Simulation summary

MACE-MPA-0 (machine-learned potential) predicts that AlAs2In2P (#6) (+2% uniaxial strain along [001]) has an energy relative to the unstrained structure of 3.218 meV atom⁻¹ and a uniaxial stress σ (positive in tension) of 1.952 GPa.
MACE-MPA-0 (machine-learned potential) predicts that Al5Cu3NiRu (#99) has a V/N of 13.0 Å³/atom.
r2SCAN+D3(BJ) gives C6H8N3O5Re (#2) (at 2 GPa) a V/N of 9.1 Å³/atom. In the lab, C6H8N3O5Re (P-1) at ambient pressure shows a volume of 10.56 Å³/atom (292 K, diffraction).
MACE-MPA-0 (machine-learned potential) gives Fe2Ni3V (#123) (+1.6% biaxial strain in the (001) plane) an energy relative to the unstrained structure of 5.481 meV atom⁻¹ and an average in-plane stress (tensile positive) of 4.547 GPa.
non-SCC DFTB (tight binding) gives high cristobalite (silica) an energy relative to the P41212 phase of 27.00 meV atom⁻¹.
HSEsol predicts that BaAgAl3 (I4mm) has an electronic density of states near the Fermi level (within about 0.2 eV) of 0.373 states/eV per atom.
SCAN predicts that F6NbZr (#225) (remark: doubtful: it includes the strain energy of another functional's geometry) has a heat of formation of -3.20 eV per atom.
SevenNet-l3i5 (machine-learned potential) predicts that CsNdO2 (#166) has a C44 of 20.37 GPa, a Voigt-Reuss-Hill Poisson ratio ν_VRH of 0.286, a longitudinal wave speed cL in a polycrystal of 4.366 km s⁻¹, a speed of sound (shear waves, polycrystal) of 2.389 km s⁻¹ and a Debye temperature ΘD from the average sound velocity of 288.8 K.